Computed values

Experimentally, TaTe2 (C2/m) has a band gap of 0 eV (metallic, no gap). At the HSE03 level, 1T-tantalum(IV) telluride (P-3m1, no. 164) shows a computed band gap of 0.00 eV.
According to DFT-HSE06, B2 PdAl (Pm-3m) (+1% uniaxial strain along [111], other dimensions held) has a computed band gap of 0.00 eV.
According to DFT-r2SCAN, CaFeIrGe2 (I-4m2, no. 119) ((100) biaxial strain, ε = +0.75%) has a volume of 17.7 Å³/atom.
At the DFT (LDA) level, rock-salt CoO (Fm-3m) (+0.8% biaxial strain in the (110) plane) (remark: not the ground state) shows a net moment of 1.18 μB/atom.